First-principles data

rhombohedral LiSc2BiO6 in R3, no. 146, ordered, space group R3, 12% unlike pairs
functional: HSE06
atomic volume: 12.4 Å³ per atom

Pt2Sn in P63/mmc
functional: PBEsol
atomic volume: 16.8 Å³ per atom

monoclinic HCl3 in P21/m, no. 11
functional: LDA
atomic volume: 19.3 Å³ per atom

PtCuGaAl in F-43m
functional: LDA
atomic volume: 13.4 Å³ per atom

Nb4SiC3 in P63/mmc
functional: r2SCAN
atomic volume: 12.6 Å³ per atom

tetragonal VIrGe in P-42m, no. 111
functional: PBEsol
atomic volume: 16.3 Å³ per atom

ScInS2 in R3m, at 3 GPa
functional: r2SCAN
atomic volume: 21.5 Å³ per atom

Cu3Au-type TiIr3, under an applied pressure of 6 GPa
functional: WC
atomic volume: 13.9 Å³ per atom
measured: TiIr3 (Pm-3m) at ambient pressure: volume 14.36 Å³/atom (diffraction)

Hf2VCr2N5 in R3m
functional: SevenNet-l3i5 (machine-learned potential)
atomic volume: 9.9 Å³ per atom

GeS2 in Fd-3m
functional: r2SCAN
atomic volume: 19.5 Å³ per atom
measured: GeS2 (I-42d): volume 22.88 Å³/atom (diffraction)

rhombohedral Ge3Si6C in R3m, no. 160, -1% (0001) biaxial strain
functional: r2SCAN
atomic volume: 18.6 Å³ per atom

monoclinic Ni13Co2 in C2/m, no. 12
functional: r2SCAN
atomic volume: 10.5 Å³ per atom

trigonal ZrMo2S8 in P-3m1, no. 164
functional: r²SCAN+D3(BJ)
atomic volume: 25.1 Å³ per atom

trigonal NaMgAsI6 in P312, no. 149
functional: SevenNet-l3i5+D3(BJ) (machine-learned potential)
atomic volume: 35.1 Å³ per atom

monoclinic KLiMnO2 in C2/m, no. 12, spin-polarized, FM
functional: r2SCAN
atomic volume: 13.5 Å³ per atom

cubic Lu3TlC in Pm-3m, no. 221
functional: PET-MAD-S 1.6 (machine-learned potential)
atomic volume: 21.4 Å³ per atom

Na2LiRhH6 in P-3m1
functional: r²SCANh
atomic volume: 11.4 Å³ per atom

monoclinic AuAg in P21/m, no. 11
functional: PET-MAD-S 1.6 (machine-learned potential)
atomic volume: 17.7 Å³ per atom

orthorhombic Be2Hg3S4Se in Imm2, no. 44
functional: r2SCAN
atomic volume: 21.4 Å³ per atom

C12H12O4 in C2/m, at 4.5 GPa
functional: r²SCAN+D3(BJ)
atomic volume: 7.2 Å³ per atom
measured: C12H12O4 (C2/m) at ambient pressure: volume 9.20 Å³/atom (293 K, diffraction)

monoclinic CaCdNb4O12 in C2/m, no. 12, -1% uniaxial strain parallel to [010]
functional: HSE06
atomic volume: 13.0 Å³ per atom

monoclinic Pd5Ni in C2/m, no. 12
functional: PBEsol
atomic volume: 14.0 Å³ per atom

triclinic C28H12F4N4O2S2 in P-1, no. 2, under an applied pressure of 2 GPa
functional: r²SCAN+D3(BJ)
atomic volume: 9.9 Å³ per atom
measured: C28H12F4N4O2S2 (P-1) at ambient pressure: volume 11.58 Å³/atom (298 K, diffraction)

monoclinic FePd2Ni6 in C2/m, no. 12
functional: PET-OMat-S (machine-learned potential)
atomic volume: 12.0 Å³ per atom